Simulation summary

1. NbAl2 (I41/amd, #141): DFT-r2SCAN theoretical density 5.05 g/cm³, energy above the convex hull of competing phases 49 meV atom⁻¹, atomisation energy per atom 4.94 eV/atom, Fermi-level density of states 0.22 per eV per atom
2. Ti2In (I4/mmm): DFT-r2SCAN mean atomic volume 18.8 Å3/atom
3. NaBiF4 (P3, #143): DFT-HSE06 calculated band gap 6.36 eV
4. B2 LuMg (Pm-3m, #221): DFT-PBE calculated band gap 0.00 eV
5. FeAlNbO6 (P1), element: Li: the filling of voids (a learned potential's choice of filling) lithium atoms accommodated per host formula unit 1
6. Cs2O (P21/c, #14): DFT-PBE mean atomic volume 37.1 Å3/atom; vs measured: Cs2O (R-3m): volume 33.10 Å³/atom (diffraction)
7. Nd5GaSb3 (P63/mcm, #193): DFT-r2SCAN (remark: 4f moments left out) magnetic moment per atom 0.00 μB/atom
8. Fe3NiAs4 (Pmc21, #26): DFT-r2SCAN theoretical density 7.77 g/cm³, energy above the convex hull of competing phases 34 meV atom⁻¹, atomisation energy per atom 3.90 eV/atom, Fermi-level density of states 0.22 per eV per atom